HSE06+D3(BJ) run on trigonal NbVI6 [P-31m] finished: net magnetization = 0.25 μB/atom
PET-MAD-S 1.6 (machine-learned potential) run on orthorhombic MgCd2Hg2Se5 [C2221] finished: vt (polycrystal) = 1.557 km s⁻¹, elastic Debye temperature θD = 170.5 K
N12 run on tetragonal VCuSn2 [P4/mmm] (remark: not the ground state; doubtful) finished: electronic DOS in a window of about ±0.2 eV centered on the Fermi energy = 0.914 states/eV per atom, ⟨vF⟩ = 3.750 10⁵ m/s, G_VRH = 21.49 GPa, VRH-averaged elastic modulus E = 60.42 GPa, C11 = 140.1 GPa, C12 = 76.16 GPa
SG4 run on Pb2Hg2S3Te [Amm2] (remark: doubtful) finished: CBM effective mass = 0.27 m_0
G0W0+BSE run on rhombohedral SbN9 [R-3], at p = 0.5 GPa finished: binding energy of the lowest Q = 0 exciton = 1.296 eV, reflectivity at 589 nm = 10.42 %, optical constant n at 589 nm = 1.953
DFT (PBEsol) run on orthorhombic Ag2GeS3 [Cmc21], +2.4% biaxial strain parallel to (100) finished: average volume per atom = 21.9 Å³/atom; vs experiment: unstrained Ag2GeS3 (Cmc21): volume = 22.06 Å³/atom (diffraction)
DFT (PBEsol) run on tetragonal TiRuCu [I4mm] finished: C13 = 152.4 GPa, C33 = 249.1 GPa, C44 = 68.95 GPa, νH = 0.341, vL (polycrystal) = 5.745 km s⁻¹, vt (polycrystal) = 2.819 km s⁻¹
DFT (PBEsol) run on Ca8CoNi3 [Pm] finished: formation energy from the elements = -0.05 eV/atom
rev-vdW-DF2 run on trigonal TiMnTe4 [P-3m1], -1.5% biaxial strain parallel to (0001) finished: a = 3.708 Å, lattice constant c = 12.79 Å, volumetric mass density = 6.689 g/cm^3, mean nearest-neighbour distance = 2.702 Å, shortest Ti–neighbor distance in the first coordination shell = 2.760 Å, largest Ti–ligand distance in the first coordination shell = 2.760 Å
PET-OMat-S (machine-learned potential) run on orthorhombic AgSbSe [Pnma] (remark: without LO-TO splitting) finished: highest phonon wavenumber at q = 0 (without LO–TO splitting) = 214 cm^-1
PBEsol+SOC run on tetragonal PuGe3 [P4/mmm] finished: net magnetization = 0.00 μB/atom
r²SCAN+rVV10 run on monoclinic CrMn2Cl6 [C2/m] (remark: doubtful) finished: CBM effective mass = 2.66 m_0
DFT (PBEsol) run on cubic Mn4CuTe8 [F-43m] finished: bulk modulus B = 39 GPa
MACE-MPA-0 (machine-learned potential) run on tetragonal Ir6InAl [P4/mmm] (remark: without LO-TO splitting) finished: highest phonon wavenumber at q = 0 (without LO–TO splitting) = 243 cm^-1
TASK run on monoclinic C5H5ClIAs [P21/m] (remark: doubtful) finished: mh* (harmonic average over directions) = 5.732 m_0
r2SCAN meta-GGA run on orthorhombic Ru2CoAgAl6 [Amm2], at p = 15 GPa finished: electronic DOS in a window of about ±0.2 eV centered on the Fermi energy = 0.337 states/eV per atom